Formula  Symmetry  System  Functional  Remark  Result  lab value
Fe2Ru2Ni  I4mm  -  revTPSS  doubtful: it includes the strain energy of another functional's geometry  E_form 0.14 eV per atom  -
Mo1 Se8 Sn1 Zr2  #10  -  PBEsol  doubtful: it includes the strain energy of another functional's geometry  E_form -0.80 eV per atom  -
Cu2ZnSnSe4  I-42m  +3% biaxial strain in the (001) plane  MACE-MPA-0 (machine-learned potential)  -  atomic volume 24.4 Å^3/atom  unstrained Cu2ZnSnSe4 (I-42m): volume 22.93 Å³/atom (diffraction)
BiVO4  P-4m2  at 20 GPa  r2SCAN  -  density of states at the Fermi energy 0.815 states/eV per atom  -
NbCrN2  Pmm2  +1.2% uniaxial strain along [001]  PBEsol  -  a-axis length 2.729 Å; b-axis length 2.800 Å; length of lattice vector c 4.896 Å; calculated density 7.676 g/cm³; average nearest-neighbor distance 2.103 Å; minimum first-shell coordination distance d_min of N 2.087 Å  -
Co3 Fe1 Mn1 Pd3  #166  -  PBEsol  -  atomic volume 12.6 Å^3/atom  -
Lu1 Nb1 O4  #115  -  HSE06  -  computed E_g 2.98 eV  -
Fe1 Ge1 Mo1  #189  -  PET-OMat-S (machine-learned potential)  not the ground state; without LO-TO splitting  maximum zone-center phonon frequency (no LO-TO splitting) 325 1/cm  -
Se2 W1  -  2D sheet  PBEsol  -  computed minimum direct energy gap 1.555 eV  -
Ge3 Sn1  #156  (0001) biaxial strain, ε = +0.8%  LDA  -  atomic volume 24.9 Å^3/atom  -
In1 S1 Se1 Tl1  #160  -  PBEsol  -  E_form -0.51 eV per atom  -
body-centered cubic Na  -  -  revPBE  -  mean density of states in a window of roughly ±0.2 eV centred on E_F 0.451 states/eV per atom; average Fermi velocity 11.02 10⁵ m/s  -
cubic SrSnO3  Pm-3m  -  HSE06@PBE  -  computed E_g 2.67 eV  SrSnO3 (Pnma): band gap 4.1 eV
thortveitite-type In2Ge2O7  C2/m  +1% uniaxial strain along [010]  rev-vdW-DF2  -  average electron effective mass 0.23 mₑ  -
Al4 Mg1 O8 Zn1  #216  biaxially strained by +3.6% in the (001) plane, cell otherwise fixed  HSE06@PBE  -  computed E_g 5.48 eV  -
Co2 Ge1 La1 Si1  #107  -  revPBE  -  mean density of states in a window of roughly ±0.2 eV centred on E_F 0.809 states/eV per atom  -
Fe1 Mn1 Ni2  #47  same cell size and shape as MnFePt2  PBEsol  -  average nearest-neighbor distance 2.635 Å; mean Ni-site bond distance (CN = 12) 2.680 Å  -
As2 Co2 La1  #139  same cell size and shape as LaPd2As2  PBE  -  mean density of states in a window of roughly ±0.2 eV centred on E_F 0.650 states/eV per atom; spin polarization near the Fermi level -10.04 %; maximum spin magnetic moment on a single atom 1.000 Bohr magnetons; isotropically averaged Drude plasma energy 3.501 eV; ħω_p,ab 3.319 eV; Drude plasma energy ħω_p along the c axis 3.838 eV  -
Ba3 S6 W1  #225  -  PBE  doubtful: the gap is so narrow that the bands may be crossed or inverted  computed E_g 0.11 eV  -
Sn2Se3Te  Pmn21  -  LDA  doubtful: it includes the strain energy of another functional's geometry  E_form -0.17 eV per atom  -
Fe1 Ni2 Te4  #227  -  PBEsol  -  E_form -0.14 eV per atom  -
Hf1 Pt1 S2 Se2  #12  -  PBE+D3(BJ)  -  mean Hf-site bond distance (CN = 6) 2.581 Å  -
zinc-blende AlP  -  (110) biaxial strain, ε = -1%  PBEsol  -  computed E_g 1.32 eV  unstrained AlP (zincblende, F-43m): band gap 2.43 eV (300 K, indirect)
zinc-blende GaN  -  (001) biaxial strain, ε = -2.4%  CHGNet 0.3.0 (machine-learned potential)  -  atomic volume 11.5 Å^3/atom  unstrained GaN (P63mc): volume 11.52 Å³/atom (diffraction)
Cu2 N1 Ni2  #123  -0.8% [110] uniaxial strain  SevenNet-l3i5 (machine-learned potential)  -  energy relative to the unstrained structure 0.169 meV/atom; σ (uniaxial, tension positive) -0.633 GPa  -
MgZnSbI  P3m1  -  PBEsol  without LO-TO splitting  maximum zone-center phonon frequency (no LO-TO splitting) 292 1/cm  -
Fe2Co3PtNi6  Pm  +2% biaxial strain in the (010) plane  SevenNet-0 (machine-learned potential)  -  atomic volume 11.4 Å^3/atom  -
B4 Co1 Cr1 Ni2  #6  (001) biaxial strain, ε = -1.5%  MACE-MPA-0 (machine-learned potential)  -  atomic volume 7.9 Å^3/atom  -
Hf1 N3 Ta1 Ti1  #156  -  PBE  -  E_form -1.45 eV per atom  -
Ge2 Si2 Ti3 Zr1  #25  -  PBE  -  calculated density 5.515 g/cm³; average nearest-neighbor distance 2.645 Å; a-axis length 3.747 Å; b-axis length 7.528 Å; length of lattice vector c 4.657 Å; mean Zr-site bond distance (CN = 12) 2.911 Å  -
Ge3 Ru8 Si1  #187  -  PBE  -  magnetic moment per atom 0.27 μB/atom  -
perovskite CdSnO3  -  +0.75% [010] uniaxial strain  HSE06@PBE  -  computed E_g 2.46 eV  unstrained CdSnO3 (Pnma): band gap 3.0 eV (powder)